Simulation summary

Pb2O3 (space group P21/c), (100) surface, slab: large by the study of adsorption in HSE06+D4 (starting from r2SCAN's structures) → HSE06-D4 adsorption energy of OH 1.75 eV
Be₃N₂ (triberyllium dinitride) (space group Pmma), spin-unpolarized by r2SCAN meta-GGA → cell volume per atom 6.7 Å^3/atom [measured: Be3N2 (Ia-3): volume 6.75 Å³/atom (diffraction)]
Ga₁₆Pt₇Zr₆ (space group Fm-3m) by r2SCAN meta-GGA → magnetic moment per atom 0.00 Bohr magnetons per atom
HgAuMn (space group I4mm) by r2SCAN, harmonic → lowest Γ-point optical phonon frequency (r2SCAN, negative if imaginary) 87 cm-1, r2SCAN maximum zone-center phonon frequency without the nonanalytic correction 157 cm-1, lowest r2SCAN vibrational frequency among modes that double the unit cell (negative for an imaginary mode) 11 cm-1, frequency of the most unstable phonon mode from r2SCAN (negative, or 0 if all modes are stable) 0 cm-1, phonon cutoff frequency from r2SCAN 177 cm-1, r²SCAN mean phonon frequency 98 cm-1
(201) AlPtSi surface (space group Cmce) by r2SCAN meta-GGA → work function Φ 4.85 eV
DyCo2Ga (space group Pmma), (001) surface by RPBE → RPBE ΔE_ads(*H) -0.23 eV, RPBE ΔE_ads(*N) -0.33 eV, hydrogen adsorption energy minus nitrogen adsorption energy calculated with the RPBE functional 0.10 eV
Fe₁₂NaAs₆ (space group P-31m), double counting: fixed, kelvin: 600 by r2SCAN+DMFT at 600 K with a fixed double counting → relative DMFT spectral weight of the magnetic ions at the poorer gap edge (taken as 0 for no gap or a gap set by a wide band) 0.00 %
K₂Na₂Bi₂Si₂O₁₃C₂ (space group C2) by r2SCAN+rVV10 (remark: or more) → hole effective mass in the heaviest direction 50 m_e
CsLuSc2Zr2N6 (space group P63/mmc) by r2SCAN meta-GGA → shear modulus 95 GPa, Young's modulus of elasticity 237 GPa
(110) V₂Ca₄O₉ surface (space group P-1) by r2SCAN+U → surface energy γ 0.62 J m⁻²
MnV2O7 (space group C2/c) by r2SCAN+U → cell volume per atom 10.0 Å^3/atom
Mo₂Ca₃O₉ (space group Pnma) by r2SCAN meta-GGA → STH binding energy 0.56 eV, STH level depth 1.30 eV
Sn₃In₄O₁₂ (space group P-1), copper at an interstitial site by r2SCAN, against HSE06's band edges → depth ΔE of the deepest defect level from the closer of E_c and E_v 1.27 eV
Hf2Ta4Rh5Ir2Sb7 (space group P1) by r2SCAN meta-GGA → calculated direct gap E_g^dir 1.39 eV
HfNCl (hafnium chloronitride) (space group R-3m) by r2SCAN+rVV10 → calculated band gap E_g 2.46 eV [measured: band gap 3.5 eV (β, indirect, approximate)]
(100) As₂Se₂S surface (space group C2/m) by r2SCAN+D4 → surface energy γ 0.17 J m⁻²
CdCuGeO₄ (space group Imma) by HSE06 hybrid DFT → calculated band gap E_g 2.70 eV
PdNiTc₈ (space group Amm2), element: Pd by r2SCAN meta-GGA → E_surf for the lowest-energy termination of the most easily formed face 2.05 J m⁻², work function Φ for the most stable facet and termination 4.23 eV, proportion of palladium on the lowest-energy crystal face as viewed from above 74 %
AuCuZrP₂ (space group P3m1) by r2SCAN meta-GGA → volumetric mass density 8.07 g/cm³, ΔE vs. competing phases 141 meV atom⁻¹, E_coh 4.54 eV per atom, density of states at the Fermi energy 0.11 per eV per atom
(012) NiTaP surface (space group Pnma), spin-unpolarized by DFT (PBEsol) → work function Φ 4.40 eV
BiBa₂ (space group I4/mmm) by RPA on RPBE's orbitals, for r2SCAN+rVV10's lowest face → RPA surface energy 0.41 J m⁻²
ZnAg₂F₄ (space group Fd-3m) by r2SCAN meta-GGA → magnetic moment per atom 0.00 Bohr magnetons per atom
CuGdGe₂₄Si₃₂BP₅ (space group P1) by r2SCAN meta-GGA → shear modulus 57 GPa, Young's modulus of elasticity 140 GPa
GaO (gallium(II) oxide) (space group Pnnm) by HSE06 hybrid DFT → calculated direct gap E_g^dir 2.61 eV, volumetric mass density 4.57 g/cm³, ΔE vs. competing phases 24 meV atom⁻¹